Computed values

[DFT-r2SCAN] Li2PtGa [F-43m]: volume = 14 Å3/atom; vs experiment: volume = 13.97 Å³/atom (diffraction)